We ran PBE+D3(BJ) on Sn3S4Se2 [#8] and found that its volume is 24 Å³/atom.
When Fe2Co3PtNi2 [#160] is calculated with EAM (force field), the volume is 12 Å³/atom.
We ran DFT-PBE on ordered AlAs0.25P0.75 [#215] and found that its volume is 21 Å³/atom.
We ran DFT-PBEsol on SnGeHf2O8 [#44] and found that its volume is 12 Å³/atom.
We ran SevenNet-l3i5 (machine-learned potential) on GeC2Si3N8 [#6] and found that its volume is 9 Å³/atom.
When Cd2Sn2As3P [#5] is calculated with DFT (LDA), the volume is 26 Å³/atom.
We ran SevenNet-0+D3(BJ) (machine-learned potential) on ordered AlP0.5Sb0.5 [#156] and found that its volume is 24 Å³/atom.
Experimentally, AlTaO4 (C2/m) has a volume of 11.73 Å³/atom (diffraction). When AlTaO4 [Cmmm] is calculated with SevenNet-0 (machine-learned potential), the volume is 11 Å³/atom.
We ran DFT-PBEsol on Mg4TeSSe2 [#121] and found that its volume is 27 Å³/atom.
When Na2ZrMoO6 [#146] is calculated with MACE-MPA-0 (machine-learned potential), the volume is 13 Å³/atom.
We ran MACE-MPA-0+D3(BJ) (machine-learned potential) on ordered Sn0.25Si0.75C [#215] and found that its volume is 11 Å³/atom.
When WMo2 [#139] is calculated with PET-OMat-S (machine-learned potential), the volume is 16 Å³/atom.
In experiments on SiO2 (C2221), the volume is 15.08 Å³/atom (diffraction). When orthorhombic tridymite (SiO2) [C2221] is calculated with DFT-PBEsol, the volume is 15 Å³/atom.
We ran DFT-PBEsol on Rb2SnClI5 [#107] and found that its volume is 40 Å³/atom.
When Cd6Te2S3Se [#8] is calculated with Stillinger-Weber (force field), the volume is 28 Å³/atom.
We ran SevenNet-0 (machine-learned potential) on Ga5AlAs6 [#8] and found that its volume is 24 Å³/atom.
As measured, Cu2As (P4/nmm) has a volume of 14.21 Å³/atom (diffraction). We ran MACE-MPA-0 (machine-learned potential) on Cu2As [P4/nmm] and found that its volume is 14 Å³/atom.
When IrPdSi2 [#31] is calculated with DFT-PBEsol, the volume is 14 Å³/atom.
We ran DFT-PBE on Al3InGa2N6 [#1] and found that its volume is 12 Å³/atom.
When CdZnGeS4 [#74] is calculated with RPBE+D3, the volume is 20 Å³/atom.
When CoAl2 [I4/mmm] is calculated with DFT-r2SCAN, the volume is 13 Å³/atom.
When Al2Ga4As3I3 [Cm] is calculated with rVV10, the volume is 29 Å³/atom.
We ran DFT-r2SCAN on ordered PtAl1.5Ga0.5 [#224] and found that its volume is 17 Å³/atom.
We ran PET-OMat-S (machine-learned potential) on ordered Sc0.5Ga0.5N [#156] and found that its volume is 13 Å³/atom.
We ran DFT-r2SCAN on HfMoN2 [#187] and found that its volume is 11 Å³/atom.
When Hf2GeSiO8 [#119] is calculated with SevenNet-l3i5 (machine-learned potential), the volume is 11 Å³/atom.
When HgP4 [#14] is calculated with PET-OMAD-S (machine-learned potential), the volume is 21 Å³/atom.
We ran DFT-r2SCAN on La4Pt4Bi3Sb [P-43m] and found that its volume is 28 Å³/atom.
As measured, Cs2PdF6 (Fm-3m) has a volume of 20.25 Å³/atom (diffraction). We ran DFT-PBEsol on Cs2PdF6 [#225] and found that its volume is 20 Å³/atom.
We ran PET-OMat-S (machine-learned potential) on TiCrSe2 [#164] and found that its volume is 18 Å³/atom.
We ran GFN1-xTB (tight binding) on CSi11 [#5] and found that its volume is 20 Å³/atom.
We ran rVV10 on TaSTe [#160] and found that its volume is 24 Å³/atom.